compound  space group  system  theory  remark  result  lab value
Hg2ZnSe3  P-3m1  -  DFT-r2SCAN  -  D_calc 8.838 g cm⁻³; nearest-neighbor distance averaged over all atoms 2.766 Å; a-axis length 3.946 Å; unit-cell parameter c 9.801 Å; mean bond length between the Se site and its 6 nearest neighbours 2.806 Å  -
As₅P₃  P1  P1 configuration, 42% heteroatomic pairs  MS2  doubtful: it includes the strain energy of another functional's geometry  enthalpy of formation 0.0 eV atom⁻¹  -
chromium diboride  Cmmm  magnetic configuration: parallel  DFT-PBEsol  -  a-axis length 2.953 Å; b lattice parameter 5.114 Å; unit-cell parameter c 2.945 Å; D_calc 5.498 g cm⁻³; nearest-neighbor distance averaged over all atoms 1.886 Å  CrB2 (AlB2 type, P6/mmm): density 5.16 g/cm³ (X-ray density)
ZrTi₂MoZn₂  Cmmm  +3% axial strain in the [001] direction  MACE-MPA-0 (machine-learned potential)  -  strain energy 5.452 meV per atom; longitudinal stress in uniaxial tension (+) or compression (−) 3.497 GPa  -
MnIrCoSn  F4̄3m  -  MACE-MPA-0 (machine-learned potential)  -  enthalpy of formation -0.1 eV atom⁻¹  -
AlIn₅P₆  P31m  -  B1WC  -  theoretical minimum direct energy gap 1.853 eV  -
YbBiO₄  I4₁/amd  -  DFT-HSE06  doubtful: the cell is unstable against strain in DFT  elastic modulus C44 54.05 GPa; νH 0.394; aggregate compressional wave velocity VP 4.516 km/s; polycrystalline shear wave velocity 1.891 km/s; ΘD (elastic) 259.5 K  -
C₂₉H₂₃OP  Cc  P = 1 GPa  r2SCAN+D3(BJ)  doubtful: the cell isn't fully relaxed  volume 9 Å³/atom  C29H23OP (Cc) at ambient pressure: volume 10.57 Å³/atom (273 K, diffraction)